Simulation summary

the Ti-Sn compound Ti₃Sn [No. 221] was studied in PBEsol, where its density of states N(E) averaged over approximately EF ± 0.2 eV equals 1.374 states/eV per atom, its GH equals 37.03 GPa, its E_VRH equals 101.1 GPa, its C11 equals 134.5 GPa, its C12 equals 120.6 GPa and its C44 equals 92.66 GPa.
Within optB88-vdW, hafnium tantalum nitride (Hf₂Ta₃N₅) [No. 166] is found to have a density of states N(E) averaged over approximately EF ± 0.2 eV of 0.403 states/eV per atom.
the Li-Pt-Au-Cd compound LiPt₄Au₂Cd [No. 47] (under biaxial strain of +2.4% in the (001) plane) was studied in PBE, where its density of states N(E) averaged over approximately EF ± 0.2 eV equals 0.500 states/eV per atom and its avg. in-plane stress (+ = tension) equals 3.462 GPa.
Within PBE, MgAg2Al [Fm-3m] is found to have a density of states N(E) averaged over approximately EF ± 0.2 eV of 0.214 states/eV per atom, an average vF of 13.02 10⁵ m/s, a direction-averaged Drude plasma frequency of 7.461 eV and a direction-averaged ρλ of 11.61 10⁻¹⁶ Ω m².
strontium rhodium oxide (Sr₂RhO₄) [No. 139] was studied in vdW-DF-cx, where its density of states N(E) averaged over approximately EF ± 0.2 eV equals 0.604 states/eV per atom, its spin polarization P close to the Fermi level equals -11.14 % and its maximum local spin moment equals 0.288 μ_B.
Within PBE, WSeO6 [P4/mmm] is found to have a density of states N(E) averaged over approximately EF ± 0.2 eV of 0.490 states/eV per atom.
Within RPBE, cobalt zinc telluride (CoZnTe₂) [No. 164] (uniaxial strain ∥ [11-20]: +1.5%) is found to have a density of states N(E) averaged over approximately EF ± 0.2 eV of 0.750 states/eV per atom, an average vF of 3.971 10⁵ m/s, an elastic strain energy of 1.222 meV/atom and a σ (uniaxial, tension positive) of 1.223 GPa.
Within PBE, the Cr-Mn-Sn compound CrMn₂Sn [No. 225] (cell parameters taken from WMn₂Sn) (remark: doubtful: the cells may be in different spin or electronic states, so their differences needn't come from the stated change) is found to have a density of states N(E) averaged over approximately EF ± 0.2 eV of 1.662 states/eV per atom, an average vF of 1.942 10⁵ m/s, a spin polarization P close to the Fermi level of -51.81 % and a maximum local spin moment of 2.684 μ_B.
Within PBE, bcc Mo (under 3 GPa) is found to have a density of states N(E) averaged over approximately EF ± 0.2 eV of 0.628 states/eV per atom and an average vF of 7.909 10⁵ m/s.
the Ni-Fe compound NiFe [No. 221] was studied in PBEsol, where its density of states N(E) averaged over approximately EF ± 0.2 eV equals 1.597 states/eV per atom, its average vF equals 2.603 10⁵ m/s, its spin polarization P close to the Fermi level equals -79.15 % and its maximum local spin moment equals 2.725 μ_B. Experimentally, NiFe (alloy, Fm-3m) has an ordered moment of 2.6 μB (for Fe, neutron diffuse scattering).
Within r2SCAN, fcc Pd is found to have a density of states N(E) averaged over approximately EF ± 0.2 eV of 2.046 states/eV per atom, an average vF of 2.922 10⁵ m/s, a GH of 41.51 GPa, an E_VRH of 115.8 GPa, a C11 of 213.2 GPa and a C12 of 170.1 GPa. In experiments on Pd (Fm-3m), the shear modulus is 43 GPa (polycrystal, coarse-grained, fully dense), the Young's modulus is 124 GPa (in tension), the C11 is 227.1 GPa (single crystal, 300 K) and the C12 is 176.1 GPa (fcc).
AgCuIn [P3m1] was studied in r2SCAN, where its density of states N(E) averaged over approximately EF ± 0.2 eV equals 0.211 states/eV per atom.